Calculated properties

DFT-r2SCAN predicts that B1 lithium chloride (+2% uniaxial strain along [111], other dimensions held) has a theoretical lowest direct bandgap of 7.108 eV. In experiments on unstrained LiCl (NaCl structure, Fm-3m), the band gap is 9.5 eV (approximate value). HSE06@PBE predicts that Cd2BeS3 [P3m1] has a theoretical lowest direct bandgap of 2.557 eV. r²SCAN0 predicts that HfGeSi2O8 [I-4m2] has a theoretical lowest direct bandgap of 3.982 eV. HSE06@PBE gives HfZrO4 [Cmmm] (-0.8% uniaxial strain along [001]) a theoretical lowest direct bandgap of 5.623 eV. DFT-r2SCAN predicts that MgZn2O3 [Cm] (+1.2% biaxial strain in the (100) plane) has a theoretical lowest direct bandgap of 1.922 eV. Experimentally, MgZn2O3 (alloy, P63mc) has a band gap of 3.99 eV (film, optical transmission). rSCAN predicts that NaSnIBr2 [P4/mmm] has a theoretical lowest direct bandgap of 0.328 eV. GW (G0W0@PBE) predicts that LaYSe3 [P3m1] (on the lattice of LaYS3) has a theoretical lowest direct bandgap of 1.959 eV. HSE06@PBE gives Li4AsH [I4_1/a] (-2.25% uniaxial strain along [001]) a theoretical lowest direct bandgap of 2.079 eV. DFT-r2SCAN gives Zn2InSc3O8 [R-3m] a theoretical lowest direct bandgap of 3.570 eV. HSE06@PBE predicts that a 2D sheet of WMoS2Te2 (+2.4% biaxial strain in its plane) has a theoretical lowest direct bandgap of 1.396 eV. PBE0@PBE gives AlBP2 [Pm] (+0.5% uniaxial strain along [001]) a theoretical lowest direct bandgap of 1.992 eV. HSE06@PBE predicts that NaBeSb [P6_3/mmc] has a theoretical lowest direct bandgap of 2.142 eV. GW (G0W0@PBE) predicts that Ga3P2As [P3m1] has a theoretical lowest direct bandgap of 1.767 eV. HSEsol gives Sc2Ge2Te5 [P-3m1] a theoretical lowest direct bandgap of 1.060 eV. DFT-PBE predicts that hexagonal perovskite cesium magnesium chloride (-4.5% biaxial strain in the (0001) plane) has a theoretical lowest direct bandgap of 5.344 eV. In experiments on unstrained CsMgCl3 (P63/mmc), the band gap is 8.5 eV. GW (G0W0@PBEsol) predicts that Cs2Se [P63/mmc] (at 2 GPa) has a theoretical lowest direct bandgap of 3.601 eV. GLLB-SC gives t-zirconia (-1.2% uniaxial strain along [001]) a theoretical lowest direct bandgap of 7.144 eV. Experiment gives ZrO2 (tetragonal, P42/nmc) a smallest direct gap of 5.87 eV (film, nanostructure, 5 nm layers in Al2O3 nanolaminate, Al2O3 absorption subtracted, optical transmission and reflection). DFT-PBE predicts that 2H-aluminum phosphide has a theoretical lowest direct bandgap of 2.353 eV. Experiment gives AlP (zincblende, F-43m) a smallest direct gap of 3.62 eV (300 K, excitonic gap, photoluminescence). vdW-DF-cx predicts that magnesium fluoride (MgF2) [P6_3/mmc] has a theoretical lowest direct bandgap of 5.630 eV. In experiments on MgF2 (P42/mnm), the band gap is 12.4 eV (reflectance). B3LYP predicts that K3SbTe4 [I-43m] (remark: doubtful: the step to a band edge, which was taken from another method's bands, may not hold here) has a theoretical lowest direct bandgap of 1.316 eV. DFT (LDA) gives PbAl2SnO6 [I-42m] a theoretical lowest direct bandgap of 1.333 eV. DFT-r2SCAN predicts that omeiite (OsAs2) [Pnnm] (+1.5% biaxial strain in the (010) plane) has a theoretical lowest direct bandgap of 0.996 eV. HSE06@PBE predicts that GaAlO3 [R-3c] has a theoretical lowest direct bandgap of 4.516 eV. In experiments on GaAlO3 (alloy, R-3c), the band gap is 6.45 eV (film, XPS energy-loss onset). DFT-PBE gives zinc-blende GaN [F-43m] (at 4.5 GPa) a theoretical lowest direct bandgap of 1.705 eV. As measured, GaN (zincblende, F-43m) at ambient pressure has a band gap of 3.23 eV (298 K). PBE0 gives silica (SiO2) [C2] (-1% uniaxial strain along [010]) a theoretical lowest direct bandgap of 8.311 eV. Experimentally, unstrained SiO2 (P42/mnm) has an optical gap of 8.75 eV (single crystal, 290 K, optical absorption threshold). mBJ predicts that Li2TaNbO6 [P4/m] has a theoretical lowest direct bandgap of 3.377 eV. PBE0 gives indium monosulfide (InS) [P-6m2] (on the lattice of InSe) a theoretical lowest direct bandgap of 1.680 eV. Experimentally, unstrained InS (Pnnm) has a smallest direct gap of 2.44 eV (single crystal, 300 K, optical measurements). DFT-HSE06 gives Y2ScAlN4 [R-3m] (+1.5% biaxial strain in the (10-10) plane, other dimensions held) a theoretical lowest direct bandgap of 2.390 eV. DFT-PBEsol gives SnCdGe2N4 [Cm] a theoretical lowest direct bandgap of 0.650 eV. DFT-r2SCAN gives CdZn3S4 [P3m1] a theoretical lowest direct bandgap of 2.171 eV. When Cd0.25Zn0.75S (alloy, P63mc) is measured, the band gap is 3.2 eV (film, optical absorption). GW (G0W0@PBE) predicts that cubic strontium hafnate has a theoretical lowest direct bandgap of 5.821 eV. As measured, SrHfO3 (Pnma) has a band gap of 6.1 eV (film, spectroscopic ellipsometry). HSE06@PBE predicts that BaBiO2Br [I4mm] (+2% uniaxial strain along [110], other dimensions held) has a theoretical lowest direct bandgap of 3.611 eV.